Calculated properties

Task: estimate the LDA result for ordered Sn0.375Si0.125Ge0.5 (P-43m).
Answer: bulk modulus 61 GPa

Q: What does r²SCAN give for molybdenum?
A: The bulk modulus is 272 GPa.
In experiments on Mo (Im-3m), the bulk modulus is 272 GPa (body-centred cubic, XRD in diamond-anvil cell).

Task: estimate the MACE-MPA-0 (machine-learned potential) result for La8O4Se7S (P1).
Answer: bulk modulus 65 GPa

Q: What does GGA-PBE give for Rb2FCl (P4/mbm)?
A: The bulk modulus is 14 GPa.

Q: What does PET-OMat-S (machine-learned potential) give for AlGaInP3 (Imm2)?
A: The bulk modulus is 72 GPa.

Q: What does GGA-PBE give for In4GaSb5 (Cm)?
A: The bulk modulus is 38 GPa.

Task: estimate the EAM (force field) result for PtCu (P4/mmm).
Answer: bulk modulus 194 GPa

Q: What does Stillinger-Weber (force field) give for ZnHg2TeS2 (Imm2)?
A: The bulk modulus is 66 GPa.

Task: estimate the SevenNet-l3i5 (machine-learned potential) result for PdFeSi4 (R-3m).
Answer: bulk modulus 138 GPa

Q: What does GGA-PBE give for W2TaN3 (P-6m2)?
A: The bulk modulus is 361 GPa.

Q: What does GFN1-xTB (tight binding) give for GaAlIn4P4As2 (C222)?
A: The bulk modulus is 66 GPa.

Q: What does PET-MAD-S 1.6 (machine-learned potential) give for PdTiSi2 (P21/m)?
A: The bulk modulus is 124 GPa.

Q: What does GGA-PBEsol give for Al4Rh3Ru (Im-3m)?
A: The bulk modulus is 216 GPa.

Q: What does GGA-PBE give for ordered TaAs0.25P0.75 (C2)?
A: The bulk modulus is 197 GPa.

Task: estimate the PET-OMat-S (machine-learned potential) result for Mo2WTa (P2/m).
Answer: bulk modulus 249 GPa

Task: estimate the PET-OMAD-S (machine-learned potential) result for ordered AlSb0.875As0.125 (Fmm2).
Answer: bulk modulus 53 GPa